| Compound | Space group | System | Functional | Result | measured |
|---|---|---|---|---|---|
| CaGa5 | F-43m | - | WC | average volume per atom 20 Å³/atom | - |
| thortveitite-type Cd2As2O7 | C2/m | - | PBEsol | average volume per atom 14 Å³/atom | volume = 13.55 Å³/atom (293 K, diffraction) |
| Cs2SBrF6 | Fm-3m | - | PET-MAD-S 1.6 (machine-learned potential) | G$_{VRH}$ 7.54 GPa; VRH Young's modulus 19.65 GPa; C11 39.74 GPa; C12 5.04 GPa; C44 3.98 GPa; Poisson's ratio from the Hill-averaged bulk and shear moduli 0.303 | - |
| VS$_2$ | - | sheet, at the lattice parameters of WS$_2$ | MS2 | net magnetic moment μ 0.3 μB per atom | - |